Simulation summary

Task: estimate the r²SCAN result for CaY4Si3O13 (P-6).
Answer: calculated Eg 5.18 eV

Task: estimate the r²SCAN result for GdMg4CuAg4 (P4/m).
Answer: calculated Eg 0.00 eV

Task: estimate the r²SCAN result for Ca2Rh3As (R-3m).
Answer: calculated Eg 0.00 eV

Task: estimate the r²SCAN result for SrBe2CrN4 (P31c).
Answer: calculated Eg 1.17 eV

Q: What does GGA-PBE give for AlB3O6 (P6_3/mmc)?
A: The calculated Eg is 5.16 eV.

Q: What does HSE give for CsP2N3F2 (P31m)?
A: The calculated Eg is 6.38 eV.

Q: What does DD-RSH-CAM with spin-orbit coupling give for NaAgI2 (P4/mmm)?
A: The calculated Eg is 2.85 eV.

Q: What does r²SCAN give for CaMnGa (P4/nmm)?
A: The calculated Eg is 0.00 eV.

Q: What does r²SCAN give for LiBeAs (F-43m)?
A: The calculated Eg is 1.35 eV.

Task: estimate the HSE result for Cs4BS2I3 (P-62m).
Answer: calculated Eg 3.72 eV

Task: estimate the GGA-PBE result for ScNiAl (Cmcm).
Answer: calculated Eg 0.00 eV

Q: What does HSE give for CuAuS (I4/mmm) (no spin)?
A: The calculated Eg is 0.19 eV.

Q: What does HSE give for tetragonal BiOCl (P4/nmm)?
A: The calculated Eg is 3.58 eV.
When it is measured, the optical gap is 3.36 eV (at an unstated temperature, by diffuse reflectance, on a powder of 21 nm crystallites).

Task: estimate the HSE result for Na3ScF6 (P21/c).
Answer: calculated Eg 9.15 eV

Task: estimate the HSE result for TiOSe (P4/nmm).
Answer: calculated Eg 1.19 eV

Q: What does HSE give for Be2MnO3 (Cc)?
A: The calculated Eg is 4.59 eV.

Task: estimate the HSEsol result for Na3P (P6_3cm).
Answer: calculated Eg 1.08 eV

Q: What does HSE give for BaHfCl6 (P6_3/m)?
A: The calculated Eg is 5.38 eV.

Q: What does HSE give for PbThF6 (P-6)?
A: The calculated Eg is 6.96 eV.

Q: What does r²SCAN give for BaLa2ThO6 (P-3m1)?
A: The calculated Eg is 3.57 eV.

Q: What does HSE give for KPbCl3 (Pm-3m)?
A: The calculated Eg is 2.66 eV.

Q: What does HSE06+D3 give for AuCOCl (Cmcm)?
A: The calculated Eg is 3.47 eV.

Q: What does HSE give for Ta2O2Cl5 (C2/m)?
A: The calculated Eg is 1.94 eV.

Task: estimate the r²SCAN+U result for Cu3MnO4 (P4_2/mmc).
Answer: calculated Eg 0.23 eV

Q: What does r²SCAN give for Mg3Ti4V2N9 (I4_1/a)?
A: The calculated Eg is 0.00 eV.

Task: estimate the r²SCAN result for LiLuIn2 (Fm-3m).
Answer: calculated Eg 0.00 eV

Q: What does r²SCAN+rVV10 give for K4ZnBi2 (C222_1)?
A: The calculated Eg is 0.89 eV.

Q: What does HSE give for BaSrZrTiO6 (F-43m)?
A: The calculated Eg is 3.95 eV.

Q: What does r²SCAN give for CuNiGa4S8 (P-4)?
A: The calculated Eg is 0.42 eV.

Q: What does HSE give for Li6NICl2 (C2/m)?
A: The calculated Eg is 3.70 eV.

Task: estimate the r²SCAN+U result for monoclinic LiMnO2 (C2/m).
Answer: calculated Eg 2.00 eV

Task: estimate the r²SCAN0 result for Cs2ZrO3 (Cmcm).
Answer: calculated Eg 6.51 eV